Simulation summary

MnBe$_3$ (112) (space group P4/mmm, no. 123) by r2SCAN => electron work function 4.6 eV
α-gallium oxide hydroxide (100) by r2SCAN => ionization potential 7.8 eV
RhSn$_4$ (space group I4$_1$/acd, no. 142) by r2SCAN => shear modulus 35 GPa, Young's modulus 91 GPa
SrLaPd (space group Pnma) by r²SCAN+rVV10 => magnetization M 0.0 μB/atom
Ca$_2$Ni$_3$P$_4$ (space group P-4m2, no. 115) by r2SCAN => mass density 4.59 g/cc, energy relative to competing phases 21 meV per atom, E$_{coh}$ per atom 4.43 eV/atom, DOS at E$_F$ 0.45 per eV per atom
reidite (zirconium(IV) silicate) (space group I4$_1$/a, no. 88) by AFQMC on cohesion (against r²SCAN) => cohesive energy correction ΔE$_{coh}$ from AFQMC 0.07 eV/atom
MoC (space group F-43m) by r2SCAN => max. atomic moment 0.29 Bohr magnetons, magnetic polarization J 0.00 T, Fermi-level spin polarization magnitude 0.00 %, energy of the lowest non-ferromagnetic order relative to the ferromagnetic state -10 meV per magnetic atom
AgMgGaSe3 (space group Cm) by r²SCAN+rVV10 => shear modulus 15 GPa, Young's modulus 42 GPa
cubic barium metastannate, no spin by r2SCAN => volume per atom 14 Å^3/atom; vs experiment: BaSnO3 (Pm-3m): volume = 13.87 Å³/atom (diffraction)
Zn$_3$Ga (space group Pm-3m, no. 221) by derived from the RPA on formation and cohesion (on r²SCAN's orbitals) => RPA formation energy of the compound per Zn atom 0.05 eV
Th$_2$AlSi$_2$ (space group P4/mbm, no. 127) by r2SCAN => volume per atom 22 Å^3/atom
CuCdP (space group F-43m, no. 216) by r2SCAN => formation enthalpy 0.1 eV/atom
Mg2OsH4 (space group Cmcm) by r²SCAN+rVV10 => formation enthalpy -0.4 eV/atom
TiV$_5$ (space group P-1, no. 2) by PBEsol+DMFT at 600 K with a fixed double counting, paramagnetic => DMFT gap in the paramagnetic phase 0.0 eV, correlation-induced mass enhancement calculated with DMFT 1.25, Sommerfeld parameter γ per f.u. in dynamical mean-field theory (DMFT) 24.2 mJ/(mol K²), highest DMFT-calculated instantaneous local moment along the quantization axis 1.91 Bohr magnetons, maximum persistent local magnetic moment along one axis in the paramagnetic state (DMFT) 0.27 Bohr magnetons
chalcopyrite ZnSiP2 (space group I-42d) by HSE06 => calculated minimum direct band gap 1.99 eV; vs experiment: smallest direct gap = 2.98 eV (chalcopyrite, A transition, pseudodirect material)
W$_2$MnB$_2$ (space group P4/mbm, no. 127), double counting: following, bands: r2scan, kelvin: 600 by r²SCAN+DMFT at 600 K, paramagnetic => DMFT gap in the paramagnetic phase 0.0 eV, highest DMFT-calculated instantaneous local moment along the quantization axis 2.298 Bohr magnetons
Mg$_3$Rh$_5$B$_2$ (110) (space group P4/mbm, no. 127) by r2SCAN => surface energy 1.7 J m⁻²
SrMn4O8 (space group C2/m) by r²SCAN+U (remark: the magnetic order is undecided) => max. atomic moment 3.36 Bohr magnetons, magnetic polarization J 0.90 T, energy of the lowest non-ferromagnetic order relative to the ferromagnetic state 0.0 meV per magnetic atom
Zn3BeSe4 (space group I-42m) by r²SCAN+rVV10 => magnetization M 0.0 μB/atom
TlLa$_3$O$_6$ (space group Cmc2$_1$, no. 36) by r2SCAN => formation enthalpy -3.0 eV/atom
Zr$_2$RuAl$_3$ (space group P6$_3$/mmc, no. 194) by r2SCAN => magnetization M 0.1 μB/atom
Hf$_3$ZnO (space group Cmcm, no. 63) by the RPA on formation and cohesion (on r²SCAN's orbitals) => E$_{coh}$ (RPA) 5.66 eV/atom, formation energy from exact exchange plus RPA correlation (EXX+RPA) -1.14 eV/atom
1T-TiTe2 (space group P-3m1) by vdW-DF3-opt2 => mass density 6.38 g/cc, energy relative to competing phases -28 meV per atom, DOS at E$_F$ 0.51 per eV per atom; vs experiment: density = 6.28 g/cm³
ordered Mg$_{0.5}$Zn$_{0.5}$Te (100) (space group P-4m2, no. 115) by r²SCAN+rVV10 => surface energy 0.4 J m⁻²
Y$_3$CoO$_6$ (space group Cmc2$_1$, no. 36) by r2SCAN => mass density 5.29 g/cc, energy relative to competing phases 46 meV per atom, E$_{coh}$ per atom 6.61 eV/atom
Sr$_2$Co$_4$GaSi$_3$ (space group P4mm, no. 99) by PBEsol => volume per atom 16 Å^3/atom
P$_2$Br$_4$ (diphosphorus tetrabromide) (space group P-1, no. 2) by r²SCAN+D4 => magnetization M 0.0 μB/atom
NbV2O6 (space group Amm2) by r²SCAN+U => formation enthalpy -2.7 eV/atom
MgB$_9$N (space group R-3m, no. 166) by r2SCAN => mass density 2.60 g/cc, energy relative to competing phases -67 meV per atom, E$_{coh}$ per atom 6.09 eV/atom; vs experiment: density = 2.57 g/cm³ (trigonal, X-ray density from lattice parameters)
ordered Mg$_{0.25}$Cd$_{0.75}$S (space group P-43m, no. 215) by r2SCAN => calculated minimum direct band gap 2.09 eV
MgRuO4 (space group Cmcm) by r2SCAN => B$_0$ 59 GPa
LiAlSnS$_4$ (space group I-4, no. 82) by HSE06 => calculated electronic band gap 3.6 eV